Computed values

Crystal & Symmetry & Case & Method & Result & experiment \\
\hline
NiPtV & Imm2, orthorhombic & - & DFT (PBEsol) & unit-cell edge length a 2.652 angstrom; cell parameter along the b axis 3.616 angstrom; cell parameter along the c axis 7.914 angstrom; density 13.33 g/cm^3; ⟨d_NN⟩ 2.575 angstrom; shortest V–neighbor distance in the first coordination shell 2.564 angstrom & - \\
MnTl6Ge2F18 & P-3m1, trigonal & - & PBE+U & unit-cell edge length a 11.04 angstrom; cell parameter along the c axis 5.106 angstrom & - \\
SnZrGe4Si2O16 & Cm, monoclinic & - & r2SCAN meta-GGA & unit-cell edge length a 8.904 angstrom; cell parameter along the b axis 5.824 angstrom; cell parameter along the c axis 9.991 angstrom; density 5.791 g/cm^3; ⟨d_NN⟩ 1.863 angstrom; ∠(a, c) of the conventional cell 115.9 deg & - \\
zirconium triselenide & P21/m, monoclinic & +2% strain applied along the [010] axis & r2SCAN+D3(BJ) & unit-cell edge length a 5.408 angstrom; cell parameter along the b axis 3.834 angstrom; cell parameter along the c axis 9.417 angstrom; density 5.629 g/cm^3; ⟨d_NN⟩ 2.545 angstrom; shortest Se–neighbor distance in the first coordination shell 2.344 angstrom & ZrSe3 (P21/m): a = 5.411, b = 3.749, c = 9.44 Å (on the paper's own axes) \\
ZnHf4Si & I422, tetragonal & +2% strain applied along the [110] axis & DFT (PBE) & unit-cell edge length a 6.667 angstrom; cell parameter along the c axis 5.223 angstrom; density 11.55 g/cm^3; ⟨d_NN⟩ 2.764 angstrom; shortest Zn–neighbor distance in the first coordination shell 2.611 angstrom; maximum distance from Zn to its first-shell neighbors 2.857 angstrom & - \\
Mn2Ni3O8 & C2/m & - & PBE+U & unit-cell edge length a 9.319 angstrom; cell parameter along the b axis 5.796 angstrom; cell parameter along the c axis 4.908 angstrom; ∠(a, c) of the conventional cell 93.30 deg & - \\
manganese tellurite & Pnma, orthorhombic & - & PBE+U & unit-cell edge length a 6.210 angstrom; cell parameter along the b axis 7.882 angstrom; cell parameter along the c axis 5.505 angstrom & - \\
WTa4C5 & I4/m, tetragonal & +1.5% strain applied along the [001] axis & DFT (PBE) & unit-cell edge length a 7.024 angstrom; cell parameter along the c axis 4.519 angstrom; density 14.41 g/cm^3; ⟨d_NN⟩ 2.206 angstrom; shortest Ta–neighbor distance in the first coordination shell 2.202 angstrom; maximum distance from Ta to its first-shell neighbors 2.260 angstrom & - \\
Au2LiNaTe2 & P-3m1, trigonal & - & DFT (PBE) & unit-cell edge length a 4.658 angstrom; cell parameter along the c axis 8.211 angstrom; density 7.309 g/cm^3; ⟨d_NN⟩ 2.903 angstrom & - \\
TiZrSn2O6 & Pmm2, orthorhombic & +1% strain applied along the [001] axis & DFT (PBE) & unit-cell edge length a 3.946 angstrom; cell parameter along the b axis 7.825 angstrom; cell parameter along the c axis 4.707 angstrom; density 5.398 g/cm^3; ⟨d_NN⟩ 2.003 angstrom; shortest Ti–neighbor distance in the first coordination shell 1.716 angstrom & - \\
IrRuNa4O6 & C2, monoclinic & +1% strain applied along the [100] axis & DFT (PBEsol) & unit-cell edge length a 5.480 angstrom; cell parameter along the b axis 9.361 angstrom; cell parameter along the c axis 5.566 angstrom; density 5.933 g/cm^3; ⟨d_NN⟩ 2.104 angstrom; shortest Ir–neighbor distance in the first coordination shell 2.048 angstrom & - \\
Cd4PTe2Br & Pmm2, orthorhombic & +1.6% strain applied along the [100] axis & DFT (PBE) & unit-cell edge length a 4.630 angstrom; cell parameter along the b axis 9.355 angstrom; cell parameter along the c axis 6.317 angstrom; density 4.950 g/cm^3; ⟨d_NN⟩ 2.661 angstrom; shortest Te–neighbor distance in the first coordination shell 2.778 angstrom & - \\
Bi3Sb & Cm, monoclinic & - & DFT (PBE) & unit-cell edge length a 8.418 angstrom; cell parameter along the b axis 4.533 angstrom; cell parameter along the c axis 7.855 angstrom; density 8.715 g/cm^3; ⟨d_NN⟩ 3.050 angstrom; ∠(a, c) of the conventional cell 107.8 deg & - \\
montroydite (mercury(II) oxide) & - & - & PBE+D3(BJ) & unit-cell edge length a 6.715 angstrom; density 10.69 g/cm^3 & a = 6.613, b = 5.521, c = 3.522 Å (diffraction, on the paper's own axes), density 11.2 g/cm³ (298 K) \\
MoTiHf2N4 & P4mm, tetragonal & 6 GPa & r2SCAN meta-GGA & unit-cell edge length a 3.105 angstrom; cell parameter along the c axis 8.785 angstrom; density 10.92 g/cm^3; ⟨d_NN⟩ 2.106 angstrom; shortest Hf–neighbor distance in the first coordination shell 2.107 angstrom; maximum distance from Hf to its first-shell neighbors 2.347 angstrom & - \\
GeBi2Te4 & R-3m, rhombohedral & 1.5 GPa & rev-vdW-DF2 & unit-cell edge length a 4.319 angstrom; cell parameter along the c axis 40.70 angstrom; density 7.584 g/cm^3; ⟨d_NN⟩ 3.028 angstrom; shortest Te–neighbor distance in the first coordination shell 2.985 angstrom; maximum distance from Te to its first-shell neighbors 3.243 angstrom & GeBi2Te4 (hexagonal, R-3m) at ambient pressure: density 7.54 g/cm³; GeBi2Te4 (trigonal, R-3m) at ambient pressure: a = 4.323 Å \\